{"formula": "hexagonal AlGaSc₂O₆", "sg": "P6̄m2", "case": "-1.2% biaxial strain in the (11-20) plane", "xc": "GGA-PBEsol", "energy relative to the unstrained cell [meV/atom]": 3.182, "mean in-plane stress, positive in tension [GPa]": -3.712}
{"formula": "tetragonal Pt₃Ti₃Ge₂Si", "sg": "I4̄m2", "xc": "GLLB-SC", "hole mass (harmonic mean over directions) [m_e]": 0.647}
{"formula": "VW2CN2", "sg": "P3m1", "xc": "PET-MAD-S 1.6 (machine-learned potential)", "elastic constant C44 [GPa]": 162.3, "Poisson's ratio (Hill average)": 0.251, "longitudinal speed of sound in a polycrystal [km/s]": 6.499, "transverse speed of sound in a polycrystal [km/s]": 3.748, "elastic Debye temperature [K]": 578.7}
{"formula": "β-yttrium disilicate", "sg": "C2/m", "case": "+1.5% biaxial strain in the (001) plane", "xc": "GGA-PBEsol", "calculated band gap [eV]": 4.69}
{"formula": "tetragonal PdPtSi", "sg": "I4̄m2", "xc": "MACE-MPA-0 (machine-learned potential)", "remark": "doubtful", "volume [Å³ per atom]": 15.6}
{"formula": "monoclinic Ga₇BP₈", "sg": "Pm", "xc": "GGA-PBEsol", "formation energy [eV per atom]": -0.35}
{"formula": "rhombohedral Ni₄GeSi₃", "sg": "R3", "xc": "PET-OMat-S (machine-learned potential)", "elastic constant C44 [GPa]": 25.09, "Poisson's ratio (Hill average)": 0.400, "longitudinal speed of sound in a polycrystal [km/s]": 5.532, "transverse speed of sound in a polycrystal [km/s]": 2.257, "elastic Debye temperature [K]": 333.4}
{"formula": "cubic titanium", "sg": "Fm3̄m", "xc": "GGA-PBEsol", "volume [Å³ per atom]": 16.7, "expt.": "Ti (P63/mmc): volume 17.64 Å³/atom (diffraction)"}
{"formula": "hexagonal germanium carbide", "sg": "P6̄m2", "xc": "AM05", "calculated band gap [eV]": 0.00}
{"formula": "Pb2SnTiO6", "sg": "Amm2", "xc": "GGA-PBEsol", "volume [Å³ per atom]": 13.1}
{"formula": "monoclinic Zn₅MgO₆", "sg": "Cm", "xc": "rigid-ion Morse (force field)", "remark": "without LO-TO splitting", "highest zone-center phonon [cm⁻¹]": 668}
{"formula": "rhombohedral GaScMgO₄", "sg": "R3m", "case": "+4.5% uniaxial strain along [0001], other dimensions held", "xc": "GGA-PBE", "energy relative to the unstrained cell [meV/atom]": 15.29, "uniaxial stress, positive in tension [GPa]": 9.306}
{"formula": "hexagonal Cs₃Cl₂I", "sg": "P6̄m2", "xc": "MACE-MPA-0 (machine-learned potential)", "lowest optical phonon at the zone centre (negative if imaginary) [cm⁻¹]": 24.19}
{"formula": "trigonal ZrHf₂S₃Se₃", "sg": "P3m1", "xc": "LDA", "remark": "doubtful: it includes the strain energy of another functional's geometry", "formation energy [eV per atom]": -1.51}
{"formula": "LN-type zinc metastannate", "xc": "GGA-PBE", "formation energy [eV per atom]": -1.49}
{"formula": "cubic PbHfSr₂O₆", "sg": "Fm3̄m", "xc": "LDA", "electron effective mass [electron masses]": 0.33}
{"formula": "trigonal ZnCdSSe", "sg": "P3m1", "case": "+3.6% uniaxial strain along [0001], other dimensions held", "xc": "Stillinger-Weber (force field)", "remark": "without LO-TO splitting", "highest zone-center phonon [cm⁻¹]": 412}
{"formula": "argutite (germanium dioxide)", "xc": "WC", "calculated smallest direct gap [eV]": 1.541, "expt.": "band gap 4.6 eV (rutile)"}
{"formula": "monoclinic In₃Sc₂Y₃N₈", "sg": "Pm", "case": "-1.5% uniaxial strain along [010]", "xc": "TPSS", "calculated smallest direct gap [eV]": 1.375}
{"formula": "BiNiO3", "sg": "R3c", "case": "spins alternating (0001) planes", "xc": "GGA-PBE", "remark": "doubtful", "magnetic moment [μB per atom]": 0.00}
{"formula": "cubic zinc sulfide", "case": "-0.5% biaxial strain in the (111) plane", "xc": "revPBE", "calculated band gap [eV]": 2.36, "expt.": "unstrained ZnS (β, F-43m): band gap 3.6 eV (0 K)"}
{"formula": "tetragonal PbAgAs", "sg": "P4₂/mmc", "case": "at 6 GPa", "xc": "SevenNet-l3i5 (machine-learned potential)", "remark": "without LO-TO splitting", "highest zone-center phonon [cm⁻¹]": 268}
{"formula": "tetragonal BaK₃Se₂I", "sg": "P4/mmm", "case": "on the lattice of K3BaSe2Br", "xc": "GGA-PBEsol", "remark": "doubtful: differences from other cells or methods may come from unequal k-meshes, smearings or other settings", "static dielectric constant": 9.1}
{"formula": "trigonal LiCAF", "sg": "P312", "xc": "GGA-PBEsol", "energy relative to the P-31c order [meV/atom]": 0.692}
{"formula": "monoclinic GeSiN₂O", "sg": "P2₁", "xc": "HSE06@PBE", "calculated smallest direct gap [eV]": 5.174}
{"formula": "tetragonal TaTiSi₂", "sg": "P4/mmm", "xc": "LDA", "density of states within about 0.2 eV of the Fermi level [states/eV per atom]": 0.592, "mean Fermi velocity [10⁵ m/s]": 4.029}
{"formula": "cubic lutetium pyrosilicate", "sg": "Fd3̄m", "case": "-1% uniaxial strain along [110]", "xc": "GGA-PBEsol", "remark": "doubtful", "electron effective mass [electron masses]": 1.75}
{"formula": "trigonal ZnHg₂S₂Se", "sg": "P3m1", "xc": "GGA-PBE", "remark": "doubtful", "shear modulus (Hill average) [GPa]": 16.69, "Young's modulus (Hill average) [GPa]": 45.13, "elastic constant C11 [GPa]": 72.19, "elastic constant C12 [GPa]": 37.87, "elastic constant C13 [GPa]": 36.22, "elastic constant C33 [GPa]": 95.48}
{"formula": "cubic CdAg₂Mg", "sg": "Fm3̄m", "xc": "GGA-PBE", "density of states within about 0.2 eV of the Fermi level [states/eV per atom]": 0.271, "mean Fermi velocity [10⁵ m/s]": 13.65, "shear modulus (Hill average) [GPa]": 20.84, "Young's modulus (Hill average) [GPa]": 56.93, "elastic constant C11 [GPa]": 77.34, "elastic constant C12 [GPa]": 67.60}
{"formula": "monoclinic ZrHfCo₄Si₄", "sg": "C2/m", "case": "-2.4% biaxial strain in the (001) plane", "xc": "PET-OMat-S (machine-learned potential)", "volume [Å³ per atom]": 13.1}
{"formula": "TiMoS3Se", "sg": "P3m1", "case": "-0.5% uniaxial strain along [11-20]", "xc": "GGA-PBE", "remark": "doubtful", "density of states within about 0.2 eV of the Fermi level [states/eV per atom]": 0.189}
{"formula": "monoclinic Zr₂Hf₅N₇", "sg": "C2/m", "case": "-1% biaxial strain in the (010) plane", "xc": "GGA-PBE", "lattice constant a [Å]": 13.91, "lattice constant b [Å]": 3.245, "lattice constant c [Å]": 7.819, "density [g/cm³]": 11.90, "mean distance to the nearest neighbour [Å]": 2.246, "shortest distance from Hf to its first shell of neighbours [Å]": 2.229}